First-principles data

h-Al2Ti was studied in LDA, where its electronic density of states near the Fermi level (within about 0.2 eV) equals 0.434 states/eV per atom.
Within PBEsol, nickel (space group Im-3m) is found to have an electronic density of states near the Fermi level (within about 0.2 eV) of 1.699 states/eV per atom, an average Fermi velocity of 2.655 10⁵ m/s, a spin polarization near the Fermi level of -57.53 %, a maximum spin magnetic moment on a single atom of 0.541 Bohr magnetons and an E − E_fcc of 103.6 meV atom⁻¹. In experiments on Ni (Fm-3m), the ordered moment is 0.6 μB (for Ni, reduced to saturation at 0 K).
Within WC, CuAl3 (space group P4/mmm) is found to have an electronic density of states near the Fermi level (within about 0.2 eV) of 0.295 states/eV per atom and an average Fermi velocity of 11.12 10⁵ m/s.
TiTeSe (space group P3m1) was studied in rev-vdW-DF2, where its electronic density of states near the Fermi level (within about 0.2 eV) equals 0.410 states/eV per atom and its average Fermi velocity equals 3.494 10⁵ m/s.
Within SCAN, MoTaS2Te2 (space group P-6m2) is found to have an electronic density of states near the Fermi level (within about 0.2 eV) of 0.690 states/eV per atom.
MoRu (space group P4/mmm) (on the lattice of MoCu) was studied in PBEsol, where its electronic density of states near the Fermi level (within about 0.2 eV) equals 1.162 states/eV per atom and its average Fermi velocity equals 5.785 10⁵ m/s.
Within PBEsol, SrSiCO (space group P3m1) is found to have an electronic density of states near the Fermi level (within about 0.2 eV) of 0.950 states/eV per atom.
Within PBE, PbSnPBi (space group R3m) (at 4 GPa) is found to have an electronic density of states near the Fermi level (within about 0.2 eV) of 0.356 states/eV per atom.
rhombohedral Sb (space group R-3m) (-3% biaxial strain in the (10-10) plane) was studied in r2SCAN (remark: doubtful), where its electronic density of states near the Fermi level (within about 0.2 eV) equals 0.078 states/eV per atom.
Within PBEsol, Al3NPSb (space group P3m1) is found to have an electronic density of states near the Fermi level (within about 0.2 eV) of 0.274 states/eV per atom.
Within LDA, AlB3N3Sb (space group Pmm2) (remark: doubtful) is found to have an electronic density of states near the Fermi level (within about 0.2 eV) of 0.199 states/eV per atom.
Within r2SCAN, NiCo2PtB4 (space group Pm) ((100) biaxial strain, ε = -0.5%) is found to have an electronic density of states near the Fermi level (within about 0.2 eV) of 0.484 states/eV per atom, a total energy per atom referenced to zero strain of 0.532 meV atom⁻¹ and a half-trace of the in-plane stress tensor (compression negative) of -1.864 GPa.
tungsten monocarbide (space group P63mc) was studied in rev-vdW-DF2, where its electronic density of states near the Fermi level (within about 0.2 eV) equals 0.236 states/eV per atom, its average Fermi velocity equals 3.422 10⁵ m/s, its G_VRH equals 64.89 GPa, its VRH Young's modulus equals 180.4 GPa, its elastic tensor component C11 equals 345.8 GPa and its elastic tensor component C12 equals 188.4 GPa. Measurements on WC (hexagonal, P-6m2) find a shear modulus of 282 GPa and a Young's modulus of 720 GPa.
ordered Hg0.5Zn0.5S0.5Te0.5 (space group R3m) was studied in r2SCAN, where its electronic density of states near the Fermi level (within about 0.2 eV) equals 0.029 states/eV per atom.
Within r2SCAN, strontium zirconium selenide (space group P63/mmc) (remark: doubtful) is found to have an electronic density of states near the Fermi level (within about 0.2 eV) of 0.091 states/eV per atom.
Within PBE, ZrMoS8 (space group P422) is found to have an electronic density of states near the Fermi level (within about 0.2 eV) of 0.321 states/eV per atom.